Computed values

Experimentally, MgZnO2 (alloy, P63mc) has a band gap of 4.5 eV (film). At the hybrid DFT (HSE06) level, MgZnO2 (P63mc, no. 186) (at p = 6 GPa) shows a computed energy band gap of 3.56 eV.
According to DFT (PBEsol), PbZn3TeSeS2 (Pm, no. 6) has a volume of 24.5 A^3/atom.
According to HSE06+BSE, BeZnS2 (R3m, no. 160) (-1.6% (0001) biaxial strain) has a refractive index n at 589 nm with electron-hole interaction of 2.519.
Experimentally, Sc2Si2O7 (C2/m) at ambient pressure has a volume of 11.47 Å³/atom (diffraction). At the rigid-ion Morse (force field) level, thortveitite (Sc2Si2O7) (at p = 3 GPa) shows a volume of 11.5 A^3/atom.
At the DFT (r2SCAN) level, PtAu2Zn (P4mm, no. 99) (constrained to the NiAu2Zn lattice) shows a bulk resistivity × MFP, c direction of 9.410 10⁻¹⁶ Ω m².
According to r²SCAN+D3(BJ)+SOC, Rb5CuSbAs (R3m, no. 160) has an E_f of -0.45 eV atom⁻¹.
According to r²SCAN+rVV10, IrPt2Sn (P4/mmm) has a computed energy band gap of 0.00 eV.
According to r²SCAN+rVV10, Ba2Pd3P (Pmm2, no. 25) (remark: doubtful: it includes the strain energy of another functional's geometry) has an E_f of -0.77 eV atom⁻¹.